With PET-OMAD-S (machine-learned potential), we obtain for rock-salt BiSc an arithmetic mean of the Voigt and Reuss shear moduli of 35.04 GPa, a polycrystalline Young's modulus (Hill) of 87.70 GPa, a stiffness matrix element C11 of 146.4 GPa, a stiffness matrix element C12 of 15.00 GPa and a stiffness matrix element C44 of 22.37 GPa.

Calculations on ZnMgO2 [Cm, no. 8] (under biaxial strain of -2% in the (001) plane) with DFT-PBEsol yield a conduction-band effective mass of 0.26 m0.

With MACE-MPA-0 (machine-learned potential), we obtain for ZrHfN2 [P4/mmm] an arithmetic mean of the Voigt and Reuss shear moduli of 124.4 GPa, a polycrystalline Young's modulus (Hill) of 322.9 GPa, a stiffness matrix element C11 of 418.9 GPa, a stiffness matrix element C12 of 224.9 GPa, a stiffness matrix element C13 of 151.0 GPa and a stiffness matrix element C33 of 507.9 GPa.

With DFT-HSE06, we obtain for HgCdS2 [P-4m2, no. 115] (-2.25% equibiaxial strain in (001), other strain components zero) a calculated energy band gap of 1.00 eV.

Calculations on GaInZn3O6 [R3m, no. 160] (+3% strain applied along the [0001] axis) with DFT (LDA) yield a conduction-band effective mass of 0.15 m0. Measurements on unstrained GaInZn3O6 (R-3m) find an electron mass of 0.2 m_e (Seebeck coefficient against carrier density).

Calculations on Na2Be3S4 [P-6m2] with PET-OMat-S (machine-learned potential) yield an arithmetic mean of the Voigt and Reuss shear moduli of 18.94 GPa, a polycrystalline Young's modulus (Hill) of 48.57 GPa, a stiffness matrix element C11 of 118.6 GPa, a stiffness matrix element C12 of 39.17 GPa, a stiffness matrix element C13 of 7.96 GPa and a stiffness matrix element C33 of 42.31 GPa.

With DFT-PBEsol, we obtain for Pb2HfTiO6 [P4mm] a K_0 of 129 GPa.

Calculations on CoFe2MnB2 [Cm, no. 8] with PET-OMat-S (machine-learned potential) yield a volume per atom of 9.0 Å3/atom.